Simulation summary

formula	symmetry	experimental value	functional	result
CuCd<sub>2</sub>I<sub>5</sub>	P2<sub>1</sub>/m, monoclinic	-	r2SCAN+rVV10	m*<sub>DOS</sub>,e 2.75 m0; smallest principal value of the conduction-band effective mass tensor 0.46 m0; effective electron mass m<sub>n</sub>* in the direction of largest mass 2.09 m0; energy separation to the next conduction band at the CBM 0.43 eV; m*<sub>DOS</sub>,h 2.91 m0; hole effective mass in the lightest direction 0.49 m0
BeGa<sub>2</sub>O<sub>4</sub>	P2<sub>1</sub>/m, monoclinic	-	r2SCAN	m*<sub>DOS</sub>,e 0.37 m0; smallest principal value of the conduction-band effective mass tensor 0.36 m0; effective electron mass m<sub>n</sub>* in the direction of largest mass 0.41 m0; energy separation to the next conduction band at the CBM 2.16 eV; m*<sub>DOS</sub>,h 6.76 m0; hole effective mass in the lightest direction 2.23 m0
zinc diarsenide (ZnAs<sub>2</sub>)	P2<sub>1</sub>/c, monoclinic	electron mass = 0.35 m_e (monoclinic), hole mass = 2.45 m_e (monoclinic)	r2SCAN+rVV10	m*<sub>DOS</sub>,e 0.17 m0; smallest principal value of the conduction-band effective mass tensor 0.10 m0; effective electron mass m<sub>n</sub>* in the direction of largest mass 0.29 m0; energy separation to the next conduction band at the CBM 0.50 eV; m*<sub>DOS</sub>,h 0.89 m0; hole effective mass in the lightest direction 0.12 m0
HgCdAsBr	Pmma	-	r2SCAN+D4	m*<sub>DOS</sub>,e 0.19 m0; smallest splitting between the lowest and next conduction bands near the conduction band minimum 0.87 eV; smallest principal value of the conduction-band effective mass tensor 0.14 m0; effective electron mass m<sub>n</sub>* in the direction of largest mass 0.27 m0; energy separation to the next conduction band at the CBM 1.01 eV; m*<sub>DOS</sub>,h 2.47 m0
Cs<sub>2</sub>MnVI<sub>6</sub>	Fm-3m, cubic	-	r2SCAN+U	m*<sub>DOS</sub>,e 0.16 m0; smallest splitting between the lowest and next conduction bands near the conduction band minimum 1.34 eV; smallest principal value of the conduction-band effective mass tensor 0.27 m0; effective electron mass m<sub>n</sub>* in the direction of largest mass 0.27 m0; energy separation to the next conduction band at the CBM 1.55 eV; m*<sub>DOS</sub>,h 8.18 m0
La2SiO4Te	Pbcm	-	r2SCAN	m*<sub>DOS</sub>,e 5.04 m0; smallest principal value of the conduction-band effective mass tensor 4.70 m0; effective electron mass m<sub>n</sub>* in the direction of largest mass 5.23 m0; energy separation to the next conduction band at the CBM 0.14 eV; m*<sub>DOS</sub>,h 1.91 m0; hole effective mass in the lightest direction 0.37 m0
KZnP	P63/mmc	-	r2SCAN	m*<sub>DOS</sub>,e 0.49 m0; smallest principal value of the conduction-band effective mass tensor 0.33 m0; effective electron mass m<sub>n</sub>* in the direction of largest mass 0.56 m0; energy separation to the next conduction band at the CBM 0.85 eV; m*<sub>DOS</sub>,h 1.27 m0; hole effective mass in the lightest direction 0.31 m0
AsSeI	P2<sub>1</sub>/c, monoclinic	-	r2SCAN+rVV10	m*<sub>DOS</sub>,e 0.91 m0; smallest principal value of the conduction-band effective mass tensor 0.36 m0; effective electron mass m<sub>n</sub>* in the direction of largest mass 1.35 m0; energy separation to the next conduction band at the CBM 0.01 eV; m*<sub>DOS</sub>,h 3.40 m0; hole effective mass in the lightest direction 1.49 m0
Tl<sub>5</sub>Se<sub>2</sub>Cl	I4/mcm, tetragonal	-	r2SCAN+rVV10	m*<sub>DOS</sub>,e 0.27 m0; smallest principal value of the conduction-band effective mass tensor 0.23 m0; effective electron mass m<sub>n</sub>* in the direction of largest mass 0.30 m0; energy separation to the next conduction band at the CBM 0.75 eV; m*<sub>DOS</sub>,h 0.24 m0; hole effective mass in the lightest direction 0.16 m0
bromargyrite (silver bromide)	-	electron mass = 0.282 mₑ (a polaron mass, not the bare band mass, by cyclotron resonance), hole mass = 0.79 m_e (single crystal, polaron mass; one of two values from band anisotropy, cyclotron resonance)	r2SCAN+rVV10	m*<sub>DOS</sub>,e 0.22 m0; smallest principal value of the conduction-band effective mass tensor 0.22 m0; effective electron mass m<sub>n</sub>* in the direction of largest mass 0.22 m0; m*<sub>DOS</sub>,h 5.19 m0; hole effective mass in the lightest direction 0.66 m0; largest principal effective mass of holes 0.66 m0
BiSbI<sub>4</sub>Cl<sub>2</sub>	Cm, monoclinic	-	r2SCAN+D4	m*<sub>DOS</sub>,e 1.52 m0; smallest splitting between the lowest and next conduction bands near the conduction band minimum 0.28 eV; smallest principal value of the conduction-band effective mass tensor 0.18 m0; effective electron mass m<sub>n</sub>* in the direction of largest mass 7.41 m0; energy separation to the next conduction band at the CBM 1.02 eV; m*<sub>DOS</sub>,h 3.24 m0
Pb<sub>2</sub>GaNbO<sub>6</sub>	Amm2, orthorhombic	-	r2SCAN	m*<sub>DOS</sub>,e 4.32 m0; smallest principal value of the conduction-band effective mass tensor 0.77 m0; energy separation to the next conduction band at the CBM 0.55 eV; m*<sub>DOS</sub>,h 0.76 m0; hole effective mass in the lightest direction 0.35 m0; largest principal effective mass of holes 1.24 m0